Calculated properties

HSE06 run on bcc Ta finished: volume = 18 Å³/atom; vs measured: volume 18.01 Å³/atom (diffraction)